Simulation summary

3C-SiC in F-43m, at 6 GPa by PBE → static εr 10.2; vs measured: SiC (3C, F-43m) at ambient pressure: static permittivity 9.7 (298 K)
thiogallate-type CdAl2S4 by PBEsol → static εr 8.2
YScInN3 in P3m1, -3% uniaxial strain along [0001] by PBEsol → static εr 41.9
wurtzite BeO, +3% uniaxial strain along [11-20] by PBEsol → static εr 7.3; vs measured: unstrained BeO (P63mc): static permittivity 6.6
AlBN2 in P3m1, -3.6% biaxial strain in the (0001) plane, other dimensions held by PBE → static εr 9.4
ordered MgCl1.5Br0.5 in P3m1 by PBE+D3(BJ) → static εr 5.7
C in Fd-3m, -1.5% uniaxial strain along [110] by r²SCAN+D3(BJ) → static εr 5.8; vs measured: unstrained C (Fd-3m): static permittivity 5.7 (roughly)
ordered Sn0.125Si0.875C in Pm by r²SCAN → static εr 10.4
Se in P3121, +2% biaxial strain in the (0001) plane, other dimensions held by PBE+D3(BJ) (remark: doubtful) → static εr 21.4; vs measured: unstrained Se (hexagonal, P3121): static permittivity 8.5 (300 K)
CaSO4 in F-43m, +2% uniaxial strain along [111], other dimensions held by r²SCAN → static εr 3.3; vs measured: unstrained CaSO4 (anhydrite, Cmcm): static permittivity 6.35 (at GHz frequency)
alpha-ZrNCl in Pmmn by PBE+D3(BJ) → static εr 17.6
GeCO4 in F-43m by PBE+U → static εr 7.4
wurtzite-derived MgGeN2 by PBEsol → static εr 9.2
ordered Sc0.5In0.5N in R-3m, -1.5% uniaxial strain along [0001] by r²SCAN → static εr 38.6
RbLiSO4 in P63 by PBE → static εr 5.6
LiGe2N3 in Cmc21, on the lattice of LiSi2N3 by PBEsol → static εr 8.6
1T-HfS2 in P-3m1, +1% uniaxial strain along [1-100] by PBE+D3(BJ) → static εr 30.5; vs measured: unstrained HfS2 (CdI2 type, P-3m1): static permittivity 20.5 (in the basal plane, 298 K, from oscillator fit to reflectance, infrared reflectance)
t-HfO2 by LDA → static εr 56.3; vs measured: HfO2 (phase not stated): static permittivity 25 (gate dielectric)
CuAlTi2O6 in R3, -1.5% biaxial strain in the (0001) plane by PBEsol (remark: doubtful) → static εr 26.6
NaBiTi2O6 in R3 by r²SCAN → static εr 78.7; vs measured: Bi0.5Na0.5TiO3 (alloy, rhombohedral perovskite, R3c): static permittivity 525 (ceramic, at 1 MHz)
Sc2Ti2O7 in C2/m, -0.75% uniaxial strain along [100] by PBEsol → static εr 15.9
LaOCl in P4/nmm, on the lattice of YOCl by PBEsol → static εr 11.2; vs measured: LaOCl (P4/nmm): static permittivity 10.8 (nanostructure, along c)
Sb2SSeTe in R3m by PBE+D3(BJ) (remark: doubtful) → static εr 119.5
Cs2SiF6 in Fm-3m, +2% uniaxial strain along [111] by PBEsol → static εr 5.8